Task: estimate the r2SCAN+rVV10 result for Al2 Bi1 P1 (I-42d, tetragonal).
Answer: shear modulus 37 GPa and Young's modulus of elasticity 94 GPa

Q: What does r2SCAN give for ThSe (Fm-3m)?
A: The volume is 26.2 A^3/atom.
Experiment gives it a volume of 25.35 Å³/atom (diffraction).

Q: What does HSE06 give for Cs1 O2 Sb1 (C2/c, monoclinic)?
A: The theoretical E_gap is 3.42 eV.

Task: estimate the r2SCAN+U result for YCu3Cr4O12 (Im-3).
Answer: theoretical E_gap 0.00 eV

Task: estimate the r2SCAN result for Li2InO2F (Pmmn).
Answer: E_form -2.33 eV atom⁻¹

Q: What does r2SCAN give for the (1 1 4) surface plane of scheelite-type scandium vanadate (I41/a, tetragonal)?
A: The surface energy γ is 0.93 J/m2.

Task: estimate the r2SCAN result for Mn4 Si2 Tm1 (P42/mnm, tetragonal).
Answer: shear modulus 65 GPa and Young's modulus of elasticity 153 GPa

Q: What does r2SCAN give for Hf2TiN2 (C2/m)?
A: The ρ is 11.04 g/cm^3, the energy above the lowest-energy combination of other phases is 28 meV/atom, the crystal binding energy relative to isolated atoms is 7.01 eV atom⁻¹ and the electronic density of states at the Fermi level N(EF) is 0.37 per eV per atom.